[PBE+D3(BJ)] Sn2VSe3Te3 in P3m1: E_form = -0.26 eV atom⁻¹
[HSE06 hybrid DFT] lead manganese mercury oxide Pb2MnHgO4 in P4/mmm: maximum site-projected spin moment = 2.911 Bohr magnetons
[DFT (PBE)] chromium cobalt nickel boride CrCoNi2B4 in Pm, +1.5% biaxial strain in the (001) plane: D(E) averaged from about 0.2 eV below to about 0.2 eV above EF = 0.459 states/eV per atom, E_strain = 3.999 meV atom⁻¹, average in-plane normal stress (+ tensile, − compressive) = 5.584 GPa
[DFT (PBEsol)] europium magnesium oxide Eu2MgO3 in Immm: D(E) averaged from about 0.2 eV below to about 0.2 eV above EF = 0.558 states/eV per atom, spin polarisation in the vicinity of the Fermi level = 92.11 %, maximum site-projected spin moment = 6.590 Bohr magnetons
[PET-OMat-S (machine-learned potential)] Cd4SSe2Te in P3m1: volume = 30.5 Å3/atom
[r2SCAN meta-GGA] rock-salt LiCl in Fm-3m: volume = 16.8 Å3/atom [measured: volume 17.00 Å³/atom (diffraction)]
[DFT (PBE)] platinum palladium nickel silicide PtPdNi2Si4 in Pm, -1% biaxial strain in the (001) plane: distance from palladium to the furthest atom in its first coordination sphere = 2.832 Å, εzz (z normal to the (001) plane) = 1.075 %
[PET-MAD-S 1.6 (machine-learned potential)] cubic double perovskite Sr2MgWO6, +2.4% biaxial strain in the (001) plane: E_strain = 11.65 meV atom⁻¹, average in-plane normal stress (+ tensile, − compressive) = 6.031 GPa
[LAK] palladium nickel silicide PdNiSi4 in R-3m, at 2.5 GPa: D(E) averaged from about 0.2 eV below to about 0.2 eV above EF = 0.306 states/eV per atom
[r2SCAN meta-GGA] erbium niobium oxide ErNbO4 in I-4m2 (remark: doubtful: it includes the strain energy of another functional's geometry): E_form = -3.18 eV atom⁻¹
[DFT (PBEsol)] Hg6SeTe5 in Cmmm: volume = 26.5 Å3/atom
[DFT-LDA] Ge2SbGaTe5 in P3m1: E_form = -0.11 eV atom⁻¹
[PET-MAD-S 1.6+D3(BJ) (machine-learned potential)] Sn3PtS6Se2 in Cm, at 1 GPa: volume = 21.9 Å3/atom
[DFT (PBE)] columbite TiO2: computed band gap Eg = 2.50 eV [measured: TiO2 (Pbcn): band gap 3.18 eV (powder, nanostructure, valence-loss EELS and UV-VIS diffuse reflectance)]
[LAK] lanthanum titanium aluminum oxide LaTiAl2O6 in R32, at 7.5 GPa: net magnetization = 0.10 Bohr magnetons per atom
[r2SCAN meta-GGA] Na2Sb4O11 in R-3c, +2% biaxial strain in the (10-10) plane: unit cell dimension a = 6.188 Å, cell parameter along the c axis = 36.37 Å, mass density = 5.753 g/cm³, avg. NN distance rNN = 2.037 Å, shortest Sb nearest-neighbour distance = 1.968 Å, distance from antimony to the furthest atom in its first coordination sphere = 2.059 Å